Simulation summary

We ran r²SCAN+SOC on SrPt₂ZnGa in I4̄m2 and found that its cell volume per atom is 19.8 Å3/atom.

We ran GGA-PBEsol on Cd₇ZnS₈ in P3m1 and found that its cell volume per atom is 24.0 Å3/atom.

We ran r²SCAN+rVV10 on BeCd₃S₂Se₂ in R3m and found that its cell volume per atom is 23.8 Å3/atom.

We ran SCAN+rVV10 on AuPbSb in F4̄3m and found that its cell volume per atom is 26.4 Å3/atom.

We ran LDA on NaSbS₂ (sodium metathioantimonite) in C2/c and found that its cell volume per atom is 21.8 Å3/atom. Measurements on NaSbS2 (P-1) find a volume of 23.95 Å³/atom (diffraction).

When Y₂BiSbS₆ in Pm is calculated with r²SCAN, the cell volume per atom is 23.8 Å3/atom.

When W₃Si₂ in P4/mbm is calculated with HSE06, the cell volume per atom is 14.2 Å3/atom.

When In2Ga6Se7S in P3m1 (+1% biaxial strain in the (0001) plane) is calculated with HSE06+D3(BJ), the cell volume per atom is 24.7 Å3/atom.